According to optB88-vdW, substitutional Ga on the Zn site in Cu2ZnSiSTe3 (Cm, #8) (1 in every 4 substituted) (remark: doubtful: it includes the strain energy of another functional's geometry) has a substitution energy E_sub of 0.71 eV. According to DFT (LDA), intermetallic Au7Ag2In2 (C2/m, #12) has a density of states within about 0.4 eV of the Fermi energy of 0.306 states/eV per atom. At the HSEsol level, ordered Ta2.5Nb1.5N3 (C2/m, #12) shows a theoretical Eg of 0.00 eV. According to DFT-PBEsol, a neutral Fe-on-Sn antisite in intermetallic TaMnFeSn (F-43m, #216) (32-atom host supercell, chemical potentials taken from the elemental phases) (remark: doubtful: the cells may differ in a second way, such as a distortion that only some of them made, so their differences needn't come from the stated change) has a defect formation energy of 0.78 eV. According to r2SCAN+SOC, intermetallic RuIr4 (10-11) (R-3m, #166) (thickness t = 9.3 Å) has a theoretical Eg of 0.00 eV. According to DFT-r2SCAN, substitutional Mg on the Ir site in A15 Ti3Ir (1 in every 8 substituted) has a density of states within about 0.4 eV of the Fermi energy of 1.266 states/eV per atom. According to DFT-r2SCAN, the barium calcium palladium oxide BaCaPdO3 (C2/c, #15) has an average volume per atom of 15.5 Å^3/atom. At the DFT-HSE06 level, the (311) surface of L12 MnNi3 (Pm-3m) (4.2 Å film) (remark: doubtful: it includes the strain energy of another functional's geometry) shows a surface energy σ of 2.08 J/m². According to DFT-PBEsol, Mg2Pt5AsP (P4mm, #99) (remark: doubtful: the cell and its end members may not have kept one structure) has a formation energy referenced to the P4/mmm phases of Mg2Pt5P2 and Mg2Pt5As2 of 3.154 meV per atom. At the DFT (LDA) level, intermetallic ZrRh5Al4 (P4/mmm, #123) shows a theoretical Eg of 0.00 eV. At the DFT-r2SCAN level, a neutral Mg vacancy (next to 9 Mg and 3 Ni) in intermetallic Mg5Ni (P-62m, #189) (cell size N_atoms = 36) shows a density of states within about 0.4 eV of the Fermi energy of 0.461 states/eV per atom. According to r2SCAN+SOC, intermetallic Ta3NbV (1 0 0) (C2/m, #12) (thickness t = 19.8 Å) (remark: doubtful: it includes the strain energy of another functional's geometry) has a surface energy σ of 2.76 J/m². At the r2SCAN50 level, a neutral O interstitial in In2Ga2S3Se (R3m) (32-atom cell) shows a theoretical largest energy gap near the Fermi level of 4.024 eV and a theoretical highest occupied to lowest unoccupied eigenvalue gap of 4.024 eV. According to PET-OMat-S (machine-learned potential), a neutral Co-on-Rh antisite in intermetallic NbRhCo4 (F-43m, #216) (24-atom host supercell, chemical potentials taken from the elemental phases) has a defect formation energy of 0.73 eV. At the DFT-PBEsol level, PtNi2Ag3O6 (C2/m) shows an average volume per atom of 11.9 Å^3/atom. At the PET-OMat-S+D3(BJ) (machine-learned potential) level, a neutral Te-on-Ga antisite (site 6 of 8) in ordered GaTe0.125Se0.625S0.25 (P1, #1) (32-atom host supercell, chemical potentials taken from the elemental phases) shows a defect formation energy of 2.50 eV. At the PBEsol+U level, 2H delafossite CuAlO2 (10-10) (thickness t = 7.4 Å) (remark: doubtful: it includes the strain energy of another functional's geometry) shows a surface energy σ of 1.29 J/m². According to r2SCAN+rVV10, the (110) surface of Zr2Ti2CrN5 (I4/mmm) (4.4 Å film) has a theoretical Eg of 0.00 eV. According to DFT-PBEsol, intermetallic Mg3Pd2In (P4/mmm, #123) has a K0 of 72 GPa. According to DFT-HSE06, ordered Cs1.5Rb0.5CdPb (Pm, #6) has an average bond length from Cs to its 15 closest atoms of 4.373 Å and an average bond length from Rb to its 15 closest atoms of 4.376 Å. According to DFT-PBEsol, a neutral Ge self-interstitial in yttrium platinum aluminum germanide Y2Pt4Al3Ge (P-4m2, #115) (30-atom host supercell, chemical potentials taken from the elemental phases) has a defect formation energy of 2.41 eV. At the DFT-PBEsol level, a neutral Au vacancy (site 2 of 3) in intermetallic Au5Ag (P4/mmm, #123) (Ag-rich case, periodic cell with 24 atoms) shows a defect formation energy of 0.61 eV. At the MS-PBEl level, BaCa2Mg (P4/mmm) (remark: doubtful: it includes the strain energy of another functional's geometry) shows a formation energy of 0.01 eV per atom. According to DFT-HSE06, a thin film exposing the (100) face of intermetallic FePd2Cu (~8 Å thick ({110} of the parent tetragonal lattice), outermost Cu replaced by Zn) (remark: doubtful: the cells may be in different spin or electronic states, so their differences needn't come from the stated change) has a density of states within about 0.2 eV of the Fermi energy of 0.259 states/eV per atom, a near-EF spin polarization of -25.93 % and a largest on-site spin moment of 3.569 μB. According to DFT-PBEsol, Sc5CO5 (1 0 0) (C2/m, #12) (thickness t = 14.2 Å) has a density of states within about 0.2 eV of the Fermi energy of 0.335 states/eV per atom. According to DFT-HSE06, diamond cubic Si (Fd-3m, #227) (remark: doubtful: the k-mesh, or the interpolation on it, may be too coarse) has a theoretical largest energy gap near the Fermi level of 1.305 eV and a theoretical highest occupied to lowest unoccupied eigenvalue gap of 1.305 eV. Experimentally, Si (Fd-3m) has a band gap of 1.1 eV (diamond cubic). At the DFT-r2SCAN level, Pb substituting for Ga in Fe3Ga (Pm-3n) (1 in 8) (remark: doubtful) shows a cell spin magnetic moment of 59.34 μB. According to DFT-HSE06, the francium potassium bromide Fr3KBr4 (Cmmm, #65) has an average volume per atom of 48.8 Å^3/atom. According to BEEF-vdW, substitutional Ti on the Sb site in a sheet of SbBO3 (1 in every 6 substituted) (remark: doubtful: it includes the strain energy of another functional's geometry) has a substitution energy E_sub of -2.75 eV. At the r2SCAN0 level, ordered Mg0.25Hg0.25Zn0.25Cd0.25S (Cm, #8) shows a theoretical Eg of 3.03 eV. At the DFT-PBEsol level, intermetallic SrCaAg (1 1 0) (I4mm, #107) (thickness t = 10.7 Å) shows a density of states within about 0.2 eV of the Fermi energy of 0.890 states/eV per atom. At the DFT-HSE06 level, the lanthanum ruthenium palladium silicide LaRuPdSi2 (I-4m2, #119) shows a density of states within about 0.4 eV of the Fermi energy of 0.343 states/eV per atom.